MgGePAs(11-20) surface (R3m, no. 160), 8.0-Å-thick slab by DFT-PBEsol -> electron affinity χ 4.48 eV
ordered In0.5Ga0.5Te, nanosheet by DFT-PBE (remark: doubtful) -> electron affinity χ 3.84 eV
Ga3NAs2 (P3m1), (11-20) surface, 3.7 Å film by DFT (LDA) -> electron affinity χ 3.69 eV
2H-LiNbS2 (P63/mmc), (11-20) surface, 8.3 Å film by DFT-PBEsol -> electron affinity χ 4.06 eV
ordered MoSe0.5Te1.5 (Pmn21, no. 31), nanosheet, 2 monolayers by r2SCAN+rVV10 (remark: doubtful) -> electron affinity χ 3.77 eV
HfSnO4 (P21/m), (010) surface, 3.5 Å film by DFT-PBE -> electron affinity χ 4.98 eV
2H-MoTe2, nanosheet, 1 monolayer by DFT-PBEsol -> electron affinity χ 3.82 eV; vs observed: MoTe2 (P63/mmc): electron affinity = 4.14 eV (film, 5.6 nm, UPS valence edge combined with the Tauc gap)
scotlandite (PbSO3), (010) facet, 8.1-Å-thick slab by PBE+rVV10L -> electron affinity χ 3.47 eV
Ga2TeSe (P-3m1), sheet, 1 layer by DFT (LDA) (remark: doubtful) -> electron affinity χ 4.31 eV
SiPb(11-20) surface (P63mc, no. 186), 4.4-Å-thick slab by DFT (LDA) -> electron affinity χ 4.52 eV
AlB2N2P(100) surface (Imm2, no. 44), 5.1-Å-thick slab by DFT (r2SCAN) -> electron affinity χ 4.40 eV
InAs, thin film exposing the (110) face, approx. thickness 13 Å, P instead of the outermost As by DFT-PBEsol -> electron affinity χ 4.43 eV